First-principles data

Measurements on BaF2 (Fm-3m) find a band gap of 10.5 eV.
Q: What does LDA give for hexagonal BaF2?
A: The calculated band gap is 5.83 eV.

Q: What does optB88-vdW give for AlInGa4P2As4 (space group C222)?
A: The calculated band gap is 0.55 eV.

Task: estimate the HISS result for In2Ga4AlSb7 (space group Imm2).
Answer: calculated band gap 1.02 eV

Q: What does HSE06 give for CsRbThBaS4 (space group P2/m) (at the lattice parameters of CsRbThPbS4)?
A: The calculated band gap is 3.01 eV.